DFT results

Crystal  Symmetry  Case  Method  Remark  Result  measured
CsGdSe2  R-3m, no. 166  -  DFT-PBEsol  -  hole eff. mass (directional harmonic avg.) 0.390 m0; isotropic shear modulus μ (Hill approximation) 21.85 GPa; Hill Young's modulus E_H 54.81 GPa; elastic tensor component C11 65.93 GPa; elastic tensor component C12 18.71 GPa; elastic tensor component C13 23.39 GPa  -
KTaO3  Pm-3m  -  DFT-HSE06  -  mean atomic volume 12.7 Å3/atom  volume = 12.69 Å³/atom (298 K, diffraction)
Y6Ru4ZnCd  P4/mmm  1 + 1 superlattice  MS1  doubtful: differences from other cells or methods may come from unequal k-meshes, smearings or other settings  DOS within ~0.4 eV of E_F 0.604 states/eV per atom  -
Al2SeSBrCl  Pm, no. 6  superlattice period 1 + 1  rev-vdW-DF2  -  bulk elastic modulus 26 GPa  -
MgIrRuCoC  Pmm2  2 + 2 superlattice  MACE-MPA-0 (machine-learned potential)  -  isotropic shear modulus μ (Hill approximation) 98.41 GPa; Hill Young's modulus E_H 255.4 GPa; Hill-averaged Poisson ratio 0.297; longitudinal wave velocity of the polycrystalline aggregate 5.744 km/s; transverse acoustic velocity v_T in polycrystalline form 3.084 km/s; θ_D^el 442.1 K  -
CeAuSbBi  Pmm2, no. 25  -  DFT-PBEsol  -  ΔE_f -0.63 eV per atom  -
niobium monoselenide  P-6m2, no. 187  -  DFT-r2SCAN  -  calculated density 8.009 g/cm³; mean NN distance 2.639 angstrom; lattice parameter along the a axis 3.440 angstrom; cell parameter along the c axis 3.477 angstrom; average nearest-neighbor distance around Se (CN = 6) 2.639 angstrom  -
Rh2PtTi4  R-3m, no. 166  -  DFT-PBEsol  -  bulk elastic modulus 168 GPa  -